Simulation summary

## NaLiBa6N2 [P-6m2]
PW91 results
average DOS within approximately ±0.2 eV of the Fermi level: 0.755 states/eV per atom

## CoBi2FeO6 [C2/m]
DFT (PBEsol) results
average DOS within approximately ±0.2 eV of the Fermi level: 0.586 states/eV per atom
spin polarisation of the electronic states near the Fermi level: -70.98 %

## CaBGeN [P4/nmm]
LAK results
average DOS within approximately ±0.2 eV of the Fermi level: 0.148 states/eV per atom

## WMoN2 [P-3m1], uniaxial strain ε = +1% along [0001]
DFT (PBEsol) results
average DOS within approximately ±0.2 eV of the Fermi level: 0.447 states/eV per atom
Fermi velocity averaged over the Fermi surface: 7.297 10⁵ m/s
strain-induced change in total energy: 2.015 meV/atom
tension-positive uniaxial stress: 6.607 GPa

## Ga2TeS [R-3m]
DFT (PBEsol) results
average DOS within approximately ±0.2 eV of the Fermi level: 0.416 states/eV per atom
Fermi velocity averaged over the Fermi surface: 8.659 10⁵ m/s

## Li3Ge [Fm-3m]
DFT (PBEsol) results
average DOS within approximately ±0.2 eV of the Fermi level: 0.323 states/eV per atom
Fermi velocity averaged over the Fermi surface: 7.669 10⁵ m/s

## B1 ZrN
optB88-vdW results
average DOS within approximately ±0.2 eV of the Fermi level: 0.339 states/eV per atom
Fermi velocity averaged over the Fermi surface: 10.09 10⁵ m/s
G_H: 146.7 GPa
VRH Young's modulus: 369.0 GPa
single-crystal elastic constant C11: 534.2 GPa
single-crystal elastic constant C12: 113.2 GPa
expt.: shear modulus 157 GPa (cubic rocksalt), Young's modulus 510 GPa (fcc), C11 471 GPa (295 K, neutron scattering), C12 88 GPa (rock salt)

## RuNi3CuAl5 [P4mm], sheared by +3.6% between the [100] and [001] axes
r2SCAN meta-GGA results
average DOS within approximately ±0.2 eV of the Fermi level: 0.304 states/eV per atom
strain-induced change in total energy: 5.709 meV/atom
τ: 4.226 GPa

## NbTaCSi [R3m]
DFT (PBE) results
average DOS within approximately ±0.2 eV of the Fermi level: 0.671 states/eV per atom
Fermi velocity averaged over the Fermi surface: 4.984 10⁵ m/s

## MnRhNiSn [F-43m]
DFT (PBE) results
average DOS within approximately ±0.2 eV of the Fermi level: 0.735 states/eV per atom
Fermi velocity averaged over the Fermi surface: 4.092 10⁵ m/s
spin polarisation of the electronic states near the Fermi level: -32.14 %
highest spin magnetic moment among all atomic sites: 3.609 Bohr magnetons

## LiAu [I41/amd]
SCAN results
average DOS within approximately ±0.2 eV of the Fermi level: 0.310 states/eV per atom
Fermi velocity averaged over the Fermi surface: 7.735 10⁵ m/s

## VTaSe4 [Cmmm], uniaxial strain ε = +1.5% along [001]
DFT (PBE) results
average DOS within approximately ±0.2 eV of the Fermi level: 0.686 states/eV per atom
spin polarisation of the electronic states near the Fermi level: 75.03 %
highest spin magnetic moment among all atomic sites: 1.639 Bohr magnetons
strain-induced change in total energy: 0.857 meV/atom
tension-positive uniaxial stress: 0.941 GPa

## Ge9C [Cm]
DFT-LDA results
average DOS within approximately ±0.2 eV of the Fermi level: 0.069 states/eV per atom

## CdAs [F-43m]
LAK results
average DOS within approximately ±0.2 eV of the Fermi level: 0.857 states/eV per atom
Fermi velocity averaged over the Fermi surface: 5.426 10⁵ m/s

## KYAg8 [C2/m]
r2SCAN+SOC results
average DOS within approximately ±0.2 eV of the Fermi level: 0.301 states/eV per atom

## CoCu2 [I4/mmm]
DFT (PBEsol) results
average DOS within approximately ±0.2 eV of the Fermi level: 0.838 states/eV per atom
Fermi velocity averaged over the Fermi surface: 3.540 10⁵ m/s
spin polarisation of the electronic states near the Fermi level: -63.78 %
highest spin magnetic moment among all atomic sites: 1.723 Bohr magnetons

## NbW2 [I4/mmm], +0.8% equibiaxial strain in (001)
DFT (PBE) results
average DOS within approximately ±0.2 eV of the Fermi level: 0.418 states/eV per atom
strain-induced change in total energy: 2.735 meV/atom
mean in-plane stress (negative in compression): 3.547 GPa

## AgSnAs [P4_2/mmc], at the lattice parameters of AgPbAs
DFT (PBE) results
average DOS within approximately ±0.2 eV of the Fermi level: 0.308 states/eV per atom

## IrCo2Ni [Pmmm]
DFT (PBEsol) results
remark: not the ground state
average DOS within approximately ±0.2 eV of the Fermi level: 1.566 states/eV per atom
Fermi velocity averaged over the Fermi surface: 2.371 10⁵ m/s
spin polarisation of the electronic states near the Fermi level: -25.75 %
highest spin magnetic moment among all atomic sites: 1.571 Bohr magnetons

## monoclinic CoGe, -2.4% biaxial strain in (001), no Poisson relaxation
DFT (PBEsol) results
average DOS within approximately ±0.2 eV of the Fermi level: 0.517 states/eV per atom
mean in-plane stress (negative in compression): -11.05 GPa

## β′-MgAg
BLYP results
average DOS within approximately ±0.2 eV of the Fermi level: 0.292 states/eV per atom
Fermi velocity averaged over the Fermi surface: 13.13 10⁵ m/s

## Ni2InBi [P4mm], under an applied pressure of 4 GPa
DFT (PBE) results
average DOS within approximately ±0.2 eV of the Fermi level: 0.443 states/eV per atom
Fermi velocity averaged over the Fermi surface: 4.976 10⁵ m/s

## Fe2PtNi5 [Cmmm]
WC results
average DOS within approximately ±0.2 eV of the Fermi level: 0.771 states/eV per atom
spin polarisation of the electronic states near the Fermi level: -58.16 %
highest spin magnetic moment among all atomic sites: 2.857 Bohr magnetons

## NbW [Cmmm], under an applied pressure of 12 GPa
LDA (VWN) results
remark: doubtful: the k-mesh, or the interpolation on it, may be too coarse
average DOS within approximately ±0.2 eV of the Fermi level: 0.585 states/eV per atom